Computed values

Within DFT-r2SCAN, cinnabar-type mercuric oxide is found to have a calculated largest energy gap near the Fermi level of 1.752 eV and a calculated ε(lowest unoccupied) − ε(highest occupied) of 1.752 eV. Measurements on HgO (Pnma) find a band gap of 2.2 eV.
A neutral Y interstitial in Y2ZrPd9 (P4/mmm) (24-atom cell, from the pure elements) was studied in DFT-r2SCAN (remark: doubtful), where its energy of formation equals 7.47 eV.
Within DFT-r2SCAN, Rh substituting for Ta in wolframite-type GaTaO4 (P2/c) (1 in 4) is found to have a net spin magnetization integrated over the cell of 2 μ_B and a largest local magnetic moment (spin contribution) of 0.906 μ_B.
Within DFT-PBEsol, the CuPt$_6$Co$_5$(010) surface (Cmmm, #65) (slab thickness = 17.1 Å) is found to have a workfunction of 5.27 eV.
Ni$_3$CaSb$_2$ (C2/m, #12) was studied in DFT-r2SCAN, where its shortest interatomic contact equals 2.319 angstrom.
NiTiHfSi$_2$ (Pmc2$_1$, #26) was studied in DFT-r2SCAN, where its density equals 7.742 g/cm3, its average nearest-neighbor distance ⟨d$_{NN}$⟩ equals 2.432 angstrom, its lattice parameter along the a axis equals 3.972 angstrom, its b equals 6.067 angstrom, its lattice parameter c equals 6.075 angstrom and its Ti–neighbour distance averaged over the 15 closest atoms equals 2.909 angstrom.
Within DFT-HSE06, CoMnCaBaO$_5$ (I4/mmm, #139) is found to have a net magnetic moment μ of 0.78 μB per atom.
Within PET-OMat-S+D3(BJ) (machine-learned potential), a Se$_{Te}$ center in Cu$_3$TeS$_3$F (R3m, #160) (1 of 4 replaced) is found to have a substitution energy E$_{sub}$ of 0.29 eV.
Within DFT-r2SCAN, V$_3$C$_2$ (R$\bar{3}$c, #167) is found to have a DOS within ~0.4 eV of E$_F$ of 0.548 states/eV per atom.
Within DFT-PBEsol, a V$_{Sr}$ (q = 0) center (3-fold site) in Sr$_4$N$_2$HBr (R$\bar{3}$m, #166) (relative to the pure elements, supercell of 32 atoms) is found to have an energy of formation of 4.57 eV.
Within DFT-HSE06, the K$_2$HSBr(010) surface (P2$_1$/m, #11) (slab thickness = 7.2 Å) is found to have a calculated minimum direct band gap of 3.932 eV.
Within DFT-HSE06, Rb substituting for K in CsKSb3 (Fmmm) (1 in 6) is found to have a calculated largest energy gap near the Fermi level of 0.326 eV and a calculated ε(lowest unoccupied) − ε(highest occupied) of 0.326 eV.
A Li$_{Pd}$ center (site 3 of 4) in Pd$_9$Ti$_2$Ge (P4/mmm, #123) (1 of 36 replaced) was studied in DFT-PBEsol, where its DOS within ~0.4 eV of E$_F$ equals 0.372 states/eV per atom.
A sheet of zirconium diselenide (P6$_3$mc, #186) (4-layer-thick film) was studied in DFT (LDA) (remark: doubtful: the smearing may have much effect on the result), where its electron affinity (EA) equals 5.60 eV. When ZrSe2 (P-3m1) is measured, the electron affinity is 5.02 eV ((001) face, photoemission threshold minus known band gap).
Ca substituting for Ba in Ba2Mg17 (R-3m) (1 in 4) was studied in AM05 (remark: doubtful: it includes the strain energy of another functional's geometry), where its substitution energy E$_{sub}$ equals 0.65 eV.
A Ga$_{In}$ center in In$_2$Pd$_4$Mg$_3$ (P$\bar{3}$m1, #164) (1 of 8 replaced) was studied in DFT-PBEsol, where its DOS within ~0.4 eV of E$_F$ equals 0.371 states/eV per atom.